First-principles data

Formula	Space group	Case	Functional	Result	measured
MgCo2O4 (magnesium cobaltite)	Fd-3m	-	a Pourbaix diagram (r2SCAN+U, with tabulated energies of ions and oxides)	maximum percentage of non-O, non-H atoms lost to dissolution or gas evolution at pH 14 from 0.6 to 1.5 V 67 %; volume of O-bearing solid corrosion products normalised to the parent volume where the parent is least stable in the 0.6 to 1.5 V window at pH 14 0.6; highest energy above the Pourbaix hull at pH 14 for potentials from 0.6 to 1.5 V 0.04 eV/atom	-
CrGe2O6	P42/mnm	-	PBE	net spin moment 0.22 μ_B/atom	-
Li2NiO8W2	P-1	-	PBE	net spin moment 0.00 μ_B/atom	-
AlOCl (aluminum oxychloride)	Pmmn	-	vdW-DF-cx	calculated difference between the minimum direct gap and the fundamental band gap of the freestanding monolayer 0.25 eV; isolated-layer ionization energy IE (work function if metallic) 7.92 eV; vacuum level difference across the freestanding monolayer 0.00 eV; calculated bulk-to-monolayer band-gap widening 0.01 eV; net magnetic moment per unit area of a freestanding monolayer 0 μB per nm²	-
Y3ScO6	R3	-	r2SCAN	calculated electronic band gap 5.15 eV	-
BaSr2TiS5	I4/mcm	-	r2SCAN+rVV10	net spin moment 0.00 μ_B/atom	-
NaEuMo2O8 (sodium europium molybdate)	I-4	-	the Hubbard-I limit (on PBEsol, with multiplets scaled to measurement)	ΔCT (occupied bands → 4f states) 3.1 eV; lanthanide valence in the Hubbard-I approximation 3	-
AcClS	P4/nmm	-	r2SCAN	E_f -2.69 eV/atom	-
Be4GeRh5	Cmmm	-	r2SCAN	volume 11.3 A^3/atom	-
Cs2InBi	I-4	no spin	r2SCAN	E_f -0.38 eV/atom	-
CaCo2Si2	I4/mmm	-	derived from the RPA on formation and cohesion (on PBEsol's orbitals)	RPA formation energy per Ca atom -2.62 eV	-
Au2KRbTe2	Amm2	-	HSE06	calculated minimum direct band gap 2.81 eV	-
Cs2KYI6	Fm-3m	-	r2SCAN	net spin moment 0.00 μ_B/atom	-
AlF6Sb	R-3	-	r2SCAN+rVV10	volume 12.9 A^3/atom	-
BaV2O6 (barium metavanadate)	Fd-3m	-	r2SCAN	E_f -2.64 eV/atom	BaV2O6 (C222): formation enthalpy -2.6279 eV/atom (298 K)
CeOF2	P63/mmc	-	r2SCAN+rVV10	ρ 6.77 g/cc; cohesive energy per atom 6.17 eV/atom	-
TlBr (thallium bromide)	R3m	-	r2SCAN+rVV10	net spin moment 0.00 μ_B/atom	-
F6HfTi	Fm-3m	-	r2SCAN	ρ 4.09 g/cc; energy relative to competing phases 55 meV per atom; cohesive energy per atom 5.76 eV/atom	-
CoNi3Si2	P-3m1	double counting: fixed, kelvin: 600	PBEsol+DMFT at 600 K with a fixed double counting	smaller of the magnetic-ion shares of the valence and conduction band edge states in DMFT, taken as 0 when no gap exists or a wide band sets it 0.0 %	-
TlBiSe2 (thallium bismuth selenide)	R-3m	-	r2SCAN+rVV10	E_f -0.51 eV/atom	-
CrF4K3S2	P-1	-	r2SCAN+rVV10	largest site-resolved magnetic moment 2.41 μB; magnetic polarization J 0.00 T; energy of the lowest non-ferromagnetic order relative to the ferromagnetic state -6 meV per magnetic atom	-
Zr2Fe	I4/mcm	-	PBE	ρ 7.06 g/cc; energy relative to competing phases 10 meV per atom; cohesive energy per atom 5.92 eV/atom; density of states at the Fermi level 0.95 per eV per atom	-
Ca2IrN3	I4mm	-	PBE	ρ 5.51 g/cc; energy relative to competing phases -4 meV per atom; cohesive energy per atom 5.05 eV/atom; density of states at the Fermi level 0.04 per eV per atom	-
Ga4Mn	Im-3m	-	r2SCAN	net spin moment 0.00 μ_B/atom	-